SevenNet-0 (machine-learned potential) gives hexagonal YNi2In (space group #194) a volume of 18.0 Å³ per atom. r2SCAN+SOC gives tetragonal TaVCu6Zn4 (space group #139) (at 5 GPa) a volume of 12.4 Å³ per atom. DFT (PBEsol) gives tetragonal RhPd5 (space group #123) (-1% equibiaxial strain in (100)) a volume of 14.2 Å³ per atom. optPBE-vdW gives InSc (space group P4/mmm) a volume of 22.7 Å³ per atom. DFT (PBEsol) predicts that tetragonal SrNiSi (space group #129) has a volume of 22.4 Å³ per atom. BLYP predicts that rhombohedral SnCdHg3S5 (space group #160) has a volume of 30.5 Å³ per atom. MACE-MPA-0+D3(BJ) (machine-learned potential) gives BSe (space group R-3m) (remark: doubtful: it relaxed to a cell whose proportions differ from the given one's by over 8%) a volume of 18.2 Å³ per atom. hybrid DFT (HSE06) gives In2MnZnF6 (space group Fm-3m) a volume of 14.9 Å³ per atom. DFT (PBEsol) gives Hf2TaCu (space group P4/mmm) a volume of 18.1 Å³ per atom. TM predicts that alpha-Ga2O3 (space group R-3c) has a volume of 9.8 Å³ per atom. Experimentally, Ga2O3 (C2/m) has a volume of 10.44 Å³/atom (273 K, diffraction). DFT (LDA) gives BaMg2N2 (space group P-3m1) a volume of 15.4 Å³ per atom. SevenNet-0 (machine-learned potential) gives CoSnCl4F2 (space group P-1) a volume of 23.0 Å³ per atom. PET-MAD-S 1.6 (machine-learned potential) predicts that trigonal Ge2Si (space group #164) (-1.5% equibiaxial strain in (0001)) has a volume of 21.4 Å³ per atom. rMS-RPBEl predicts that NbW (space group Cmmm) has a volume of 16.6 Å³ per atom. hybrid DFT (HSE06) gives monoclinic Ag3Cd2BiO6 (space group #12) a volume of 15.8 Å³ per atom. DFT (LDA) gives tetragonal Mg2ZnN2 (space group #139) (-2.4% equibiaxial strain in (100)) a volume of 11.1 Å³ per atom. DFT (PBEsol) predicts that tetragonal Ti3Nb3C4N2 (space group #99) has a volume of 10.3 Å³ per atom. HISS predicts that CdHg3Te4 (space group R3m) (at 1 GPa) has a volume of 33.9 Å³ per atom. DFT (r2SCAN) gives rhombohedral InAl4Sb4As (space group #160) a volume of 29.2 Å³ per atom. MACE-MPA-0 (machine-learned potential) predicts that orthorhombic ScZnRhO4 (space group #74) (+0.75% equibiaxial strain in (100)) has a volume of 11.9 Å³ per atom. vdW-DF3-opt1 gives trigonal HgZn5S3Te3 (space group #156) a volume of 24.6 Å³ per atom. DFT (PBEsol) predicts that VPdNi2Ge2 (space group P4mm) (at 15 GPa) has a volume of 12.2 Å³ per atom. WC predicts that TaSi2 (space group P4/nmm) has a volume of 15.3 Å³ per atom. Measurements on TaSi2 (P6422) find a volume of 14.47 Å³/atom (diffraction). SevenNet-l3i5 (machine-learned potential) predicts that orthorhombic Ta2Ru3Al (space group #65) (remark: doubtful: it relaxed to a cell whose proportions differ from the given one's by over 8%) has a volume of 15.3 Å³ per atom.